Measurements on Ni2Si (Pnma) find a work function of 4.94 eV. Calculations on the (11-24) surface of theta-Ni2Si (space group P63/mmc) (no spin) with DFT (PBEsol) yield a WF of 4.99 eV.
With r2SCAN, for the best-conducting or the mean polarisation, we obtain for InSnSb (space group Imm2) a lowest plasmon energy (best-conducting or mean polarization) of 13.56 eV.
With a thermal average over PBEsol's bands (fitted to HSE06's, with spin-orbit coupling), we obtain for chalcopyrite NaPN2 (space group I-42d) a conductivity effective mass of electrons of 0.86 m_0.
With DFT (r2SCAN), we obtain for Cs2Mg3Te4 (space group Ibam) a r2SCAN-calculated ε_inf of 4.50.
Calculations on Sr3Cu2Si3 (space group Cmcm) with DFT (r2SCAN) yield a mass per unit volume of 4.14 g/cm³, an energy above the lowest-energy combination of other phases of 59 meV/atom, a cohesion energy of 3.79 eV/atom and a Fermi-level density of states of 0.52 per eV per atom.
Calculations on AgCdAlTe3 (space group C2221) with hybrid DFT (HSE06) yield a theoretical band gap E_g of 1.81 eV.
Calculations on BaPtIn3 (space group I4mm) with DFT (r2SCAN) yield a mass per unit volume of 8.35 g/cm³, an energy above the lowest-energy combination of other phases of 9 meV/atom, a cohesion energy of 3.67 eV/atom and a Fermi-level density of states of 0.48 per eV per atom.
Calculations on LaScGe2O7 (space group P2_1/c) with hybrid DFT (HSE06) yield a theoretical band gap E_g of 5.47 eV.
Calculations on CuMg14CdO16 (space group Pmmm) with r2SCAN+U yield a highest Γ-point phonon frequency without LO–TO splitting of 649 1/cm, a fraction of the total IR intensity in the strongest line of 28 %, an I_IR of the most intense line of 5413 km/mol per formula unit, a volume-normalized sum of all IR mode intensities of 62.69 km/mol per Å³ and a strongest IR peak wavenumber of 361 1/cm.
With r2SCAN with the gap of HSE06, with independent particles, we obtain for Rb2BaOsO6 (space group R-3) an optical constant k of the film at 193 nm of 0.00 and a n (film, λ = 193 nm) of 1.56.
Calculations on TiSCl (space group Pmmn) with r2SCAN+rVV10 yield a G of 27 GPa and a tensile modulus of 64 GPa.
With DFT (r2SCAN), we obtain for tetragonal Mo2B (space group I4/mcm) a signed spin polarisation of the current (majority +, minority −) of 0.00 %, a lowest intraband plasma frequency over all polarization directions of 5.54 eV, a maximum directional plasma frequency ω_p,max of 6.21 eV, a bulk resistivity times mean free path, ρ_0λ of 7.9 10⁻¹⁶ Ω m², a best-axis ρλ product of 6.6 10⁻¹⁶ Ω m² and a resistivity–mean free path product along the least favorable axis of 8.7 10⁻¹⁶ Ω m².
Calculations on Y6As5S (space group C2/m) with DFT (r2SCAN) yield a twice the first moment of the Eliashberg function α²F(ω) in r2SCAN of 73 meV² and a r2SCAN logarithmically averaged phonon energy ħω_log of 20.5 meV.
Calculations on Sr2Rh3Sn (space group R-3m) with r2SCAN, from the Fermi surface yield a ⟨ħω_p⟩ of 3.87 eV.
As measured, CoTa2O6 (P42/mnm) has a volume of 11.43 Å³/atom (diffraction). Calculations on CoTa2O6 (space group P4_2/mnm) with r2SCAN+U yield a V/N of 11.5 Å³/atom.
With strained cells' levels (r2SCAN, without spin-orbit coupling), we obtain for ullmannite-type BiIrTe a conduction-band deformation potential of 3.8 eV.